In experiments on Bi2OS2 (P4/nmm), the optical gap is 0.99 eV (from a Tauc plot that assumes a direct transition, at an unstated temperature, by diffuse reflectance, on a powder). When Bi2OS2 (P4/nmm) (-2.25% biaxial strain in the (001) plane) is calculated with MN15-L, the calculated band gap is 1.35 eV.
When Ru3Ge (Fm-3m) is calculated with DFT-r2SCAN (remark: doubtful: the cell is unstable against strain in DFT), the bulk modulus is 227 GPa.
When Mg₃LuTi₂N₃O₃ (No. 12) is calculated with r2SCAN+D3(BJ), the formation energy is -2.33 eV per atom.
We ran AM05 on KHCl2 (R-3m) and found that its elastic constant C33 is 20.96 GPa, its elastic constant C44 is 1.60 GPa, its Poisson's ratio (Hill average) is 0.390, its longitudinal speed of sound in a polycrystal is 3.031 km/s, its transverse speed of sound in a polycrystal is 1.288 km/s and its elastic Debye temperature is 136.7 K.
We ran PET-OMat-S (machine-learned potential) on In₃Al₂P₄As (No. 44) and found that its bulk modulus is 65 GPa.
We ran rev-vdW-DF2 on HfS₃ (No. 63) and found that its mean electron effective mass is 0.61 electron masses.
We ran DFT (LDA) on BiVCl6 (R-3) and found that its density of states within about 0.2 eV of the Fermi level is 0.733 states/eV per atom, its spin polarisation near the Fermi level is 100 % and its largest spin moment on one atom is 1.745 μB.
We ran PET-MAD-S 1.6 (machine-learned potential) on Hf2TaB6 (P6/mmm) and found that its elastic constant C44 is 239.8 GPa, its Poisson's ratio (Hill average) is 0.133, its longitudinal speed of sound in a polycrystal is 6.553 km/s, its transverse speed of sound in a polycrystal is 4.265 km/s and its elastic Debye temperature is 655.6 K.
When Ir5Ni (Amm2) (at 2 GPa) is calculated with DFT-r2SCAN, the lattice constant a is 4.359 Å, the lattice constant b is 2.714 Å, the lattice constant c is 13.93 Å, the density is 20.55 g/cm³, the mean distance to the nearest neighbour is 2.644 Å and the shortest distance from Ir to its first shell of neighbours is 2.622 Å.
When Ru₃Ni₂Al₅ (No. 10) (biaxially strained by +1.5% in the (001) plane) is calculated with DFT-r2SCAN, the density of states within about 0.2 eV of the Fermi level is 0.226 states/eV per atom, the energy relative to the unstrained cell is 6.268 meV/atom and the mean in-plane stress, positive in tension is 5.350 GPa.
When MnAg8Cu2 (C2/m) is calculated with PBEsol+DMFT, the largest lasting moment of a d shell in the paramagnet is 3.868 μB and the largest instantaneous moment of a d shell is 3.935 μB.
When Mn2FeRh2CoAl2 (P-4m2) is calculated with PET-OMat-S (machine-learned potential) (remark: without LO-TO splitting), the highest zone-center phonon frequency is 340 cm⁻¹.
When OsCl₄ (No. 65) is calculated with rev-vdW-DF2, the volume is 23.2 Å³ per atom.
When Nb₃Fe₈Zn (No. 156) is calculated with DFT-HSE06 (remark: not the ground state), the density of states within about 0.4 eV of the Fermi level is 0.504 states/eV per atom, the spin polarisation near the Fermi level is 5.06 % and the largest spin moment on one atom is 3.059 μB.
When KYbBr₃ (No. 221) is calculated with MACE-MPA-0 (machine-learned potential), the lowest optical phonon at the zone centre (negative if imaginary) is -52.56 cm⁻¹.
We ran PET-OMAD-S (machine-learned potential) on Pd₅CuCd₄ (No. 123) (under uniaxial strain of +4.5% in the [110] direction, other dimensions fixed) and found that its energy relative to the unstrained cell is 17.91 meV/atom and its uniaxial stress, positive in tension is 7.683 GPa.
When Co₂VSi₂ (No. 139) (at the lattice parameters of Co₂ZrSi₂) is calculated with MS1, the net magnetic moment is 0.48 μB per atom.
We ran DFT-PBEsol on Sc₅Co₄In (No. 123) and found that its bulk modulus is 109 GPa.
When TaSn₃SSe₇ (No. 156) (biaxially strained by -0.5% in the (0001) plane) is calculated with r2SCAN+D3(BJ), the lattice constant a is 3.705 Å, the lattice constant c is 24.85 Å, the density is 6.305 g/cm³, the mean distance to the nearest neighbour is 2.652 Å, the shortest distance from Se to its first shell of neighbours is 2.633 Å and the longest distance from Se to its first shell of neighbours is 2.680 Å.
When Cs2K2Mg4Sb3As (I4mm) is calculated with SCAN, the formation energy is -0.68 eV per atom.
When CaLa₂TiO₆ (No. 148) (at the lattice parameters of CaLa₂ZrO₆) is calculated with DFT-r2SCAN, the onset of strong absorption (10 per μm) is 3.844 eV, the reflectance at 589 nm is 14.89 %, the refractive index at 589 nm is 2.256, the extinction coefficient at 589 nm is 0.000, the refractive index at 193 nm is 2.250 and the extinction coefficient at 193 nm is 1.012.
When B₄N₂PBi (No. 8) is calculated with DFT-PBEsol, the volume is 13.2 Å³ per atom.
When Cu5Zn4Tl (P4/mmm) is calculated with DFT-r2SCAN, the calculated band gap is 0.00 eV.
When ZrSi₄C₅ (No. 160) is calculated with mBJ, the calculated band gap is 1.16 eV.
When CeCu₃B₂ (No. 191) is calculated with DFT-PBEsol, the density is 8.197 g/cm³, the mean distance to the nearest neighbour is 2.230 Å, the lattice constant a is 5.381 Å, the lattice constant c is 2.846 Å and the mean distance from the Cu site to its 4 nearest neighbours is 2.107 Å.
We ran DFT-r2SCAN on Mo₂W₂PdPt₇ (No. 25) (biaxially strained by -0.75% in the (001) plane) and found that its lattice constant a is 2.744 Å, its lattice constant b is 3.933 Å, its lattice constant c is 16.68 Å, its density is 18.74 g/cm³, its mean distance to the nearest neighbour is 2.731 Å and its shortest distance from Pt to its first shell of neighbours is 2.712 Å.
When In2GaPSb2 (I-4m2) is calculated with DFT (LDA) (remark: doubtful: it includes the strain energy of another functional's geometry), the formation energy is -0.11 eV per atom.
When Co₈Fe₄Si₃Ge (No. 221) is calculated with optB88-vdW+SOC, the density of states within about 0.4 eV of the Fermi level is 1.201 states/eV per atom, the largest spin moment on one atom is 2.676 μB and the largest orbital moment on one atom, in size is 0.076 μB.
When Ge₅TeSe₄ (No. 12) (pressurized to 3 GPa) is calculated with DFT-HSE06, the calculated band gap is 0.20 eV.
In the lab, Mn3Ga (D0_22, I4/mmm) shows an ordered moment of 3.29 μB (for Mn, 2b site, total magnitude, tilted 21 deg from c-axis, neutron diffraction). When Mn₃Ga (No. 25) is calculated with DFT-HSE06, the density of states within about 0.2 eV of the Fermi level is 0.512 states/eV per atom, the spin polarisation near the Fermi level is -49.61 %, the shear modulus (Hill average) is 36.53 GPa, the Young's modulus (Hill average) is 90.34 GPa, the largest spin moment on one atom is 4.227 μB and the energy relative to the P63/mmc structure is 96.15 meV/atom.
We ran rev-vdW-DF2 on BaPbI (No. 166) and found that its bulk modulus is 18 GPa.
When SbAs (No. 44) is calculated with rev-vdW-DF2 (remark: doubtful), the density of states within about 0.4 eV of the Fermi level is 0.158 states/eV per atom.